Calculated properties

Crystal & Symmetry & Case & Functional & Remark & Result & experimental value \\
\hline
ZrTiInN & #187 & (11-20) facet, 4.8 Å film & r2SCAN & - & density of states N(E) averaged over approximately E_F ± 0.2 eV 0.481 states/eV per atom & - \\
Ta2NbN3 & #189 & (10-10) facet, 9.0 Å film & PBEsol & - & density of states N(E) averaged over approximately E_F ± 0.2 eV 0.498 states/eV per atom & - \\
NiFe & #99 & - & PBE & - & density of states N(E) averaged over approximately E_F ± 0.2 eV 0.758 states/eV per atom; near-E_F spin polarization -47.62 %; largest atomic spin magnetic moment 2.653 μ_B & NiFe (alloy, Fm-3m): ordered moment = 2.6 μB (for Fe, neutron diffuse scattering) \\
Ge2Al2S5 & P-3m1 & - & r2SCAN & doubtful & density of states N(E) averaged over approximately E_F ± 0.2 eV 0.025 states/eV per atom & - \\
MnCoSi & #62 & (001) facet, 6.8 Å film & PBE & - & density of states N(E) averaged over approximately E_F ± 0.2 eV 0.829 states/eV per atom; near-E_F spin polarization -56.53 %; largest atomic spin magnetic moment 3.630 μ_B & - \\
rhodium germanide & - & slab cut parallel to the (001) plane, about 10 Å thick & WC & - & density of states N(E) averaged over approximately E_F ± 0.2 eV 0.557 states/eV per atom & - \\
Mg2Bi & #38 & - & PBEsol & - & density of states N(E) averaged over approximately E_F ± 0.2 eV 0.396 states/eV per atom & - \\
MoAlSi & #153 & (0001) facet, 8.8 Å film & PBEsol & - & density of states N(E) averaged over approximately E_F ± 0.2 eV 0.656 states/eV per atom & - \\
MnP-type PtGe & Pnma & (001) surface, 12.1 Å film & r2SCAN & - & density of states N(E) averaged over approximately E_F ± 0.2 eV 0.309 states/eV per atom & - \\
SrCa5 & #12 & (100) facet, 9.7 Å film & PBE & - & density of states N(E) averaged over approximately E_F ± 0.2 eV 1.439 states/eV per atom & - \\
SnSi2CGe2 & #44 & (100) facet, 5.6 Å film & LDA & - & density of states N(E) averaged over approximately E_F ± 0.2 eV 0.313 states/eV per atom & - \\
HfTaSe2Te2 & #6 & two-dimensional structure, 2 layers & PBE & - & density of states N(E) averaged over approximately E_F ± 0.2 eV 0.490 states/eV per atom & - \\
Pd2InSb & #31 & - & r2SCAN & - & density of states N(E) averaged over approximately E_F ± 0.2 eV 0.251 states/eV per atom & - \\
Nb4V2C3N3 & #12 & (100) facet, 13.7 Å film & PBEsol & - & density of states N(E) averaged over approximately E_F ± 0.2 eV 0.510 states/eV per atom & - \\
alpha′-CoFe & - & - & PBEsol & - & density of states N(E) averaged over approximately E_F ± 0.2 eV 0.826 states/eV per atom; average v_F 3.837 10⁵ m/s; near-E_F spin polarization -64.83 %; largest atomic spin magnetic moment 2.681 μ_B & ordered moment = 3 μB (CuZn type, for Fe, ordered state) \\
TiVO4 & I-4m2 & - & PBEsol & - & density of states N(E) averaged over approximately E_F ± 0.2 eV 0.523 states/eV per atom; near-E_F spin polarization 90.01 %; largest atomic spin magnetic moment 0.905 μ_B & - \\
Ti2VN3 & #139 & (001) facet, 12.5 Å film & PBEsol & - & density of states N(E) averaged over approximately E_F ± 0.2 eV 0.528 states/eV per atom & - \\
WGeSi & - & slab cut parallel to the (100) plane, about 8 Å thick, with Sn for the outermost Ge & PBE & - & density of states N(E) averaged over approximately E_F ± 0.2 eV 0.546 states/eV per atom & - \\
HfWCo & Fmmm & - & PBEsol & - & density of states N(E) averaged over approximately E_F ± 0.2 eV 0.791 states/eV per atom & - \\
cadmium metal & #139 & (100) facet, 13.4 Å film & PBEsol & - & density of states N(E) averaged over approximately E_F ± 0.2 eV 0.329 states/eV per atom & - \\
PbSi2Ge3 & #119 & (100) facet, 4.1 Å film & LDA & - & density of states N(E) averaged over approximately E_F ± 0.2 eV 0.574 states/eV per atom & - \\
Ta2BP & #166 & (11-20) facet, 6.7 Å film & PBE & - & density of states N(E) averaged over approximately E_F ± 0.2 eV 0.500 states/eV per atom & - \\
BaSn3 & #194 & - & r2SCAN & - & density of states N(E) averaged over approximately E_F ± 0.2 eV 0.378 states/eV per atom & - \\
FeVSi2 & #4 & (001) facet, 9.1 Å film & LDA & doubtful & density of states N(E) averaged over approximately E_F ± 0.2 eV 0.797 states/eV per atom & - \\
SnP & I4mm & (100) surface, 7.6 Å film & PBEsol & - & density of states N(E) averaged over approximately E_F ± 0.2 eV 0.443 states/eV per atom & - \\
SnIn & #12 & (010) facet, 6.7 Å film & PBEsol & doubtful & density of states N(E) averaged over approximately E_F ± 0.2 eV 0.509 states/eV per atom & - \\
B2 FeRh & Pm-3m & (110) surface, 8.4 Å film & LDA & - & density of states N(E) averaged over approximately E_F ± 0.2 eV 1.124 states/eV per atom; near-E_F spin polarization -39.29 %; largest atomic spin magnetic moment 3.090 μ_B & - \\
B19′ NiTi & - & (010) facet, 11.9 Å film & PBEsol & - & density of states N(E) averaged over approximately E_F ± 0.2 eV 0.986 states/eV per atom & - \\
TaSnS2Se2 & #6 & two-dimensional structure, 1 layer & PBEsol & - & density of states N(E) averaged over approximately E_F ± 0.2 eV 0.419 states/eV per atom & - \\
delta-Pd2Al3 & #164 & - & PBEsol & - & density of states N(E) averaged over approximately E_F ± 0.2 eV 0.242 states/eV per atom & - \\
Ta2O5 & - & (010) film, about 13 Å thick, with S for the outermost O & PBEsol & - & density of states N(E) averaged over approximately E_F ± 0.2 eV 0.558 states/eV per atom & - \\
sodium iron arsenide & #129 & (100) facet, 9.7 Å film & LDA & doubtful & density of states N(E) averaged over approximately E_F ± 0.2 eV 0.912 states/eV per atom & - \\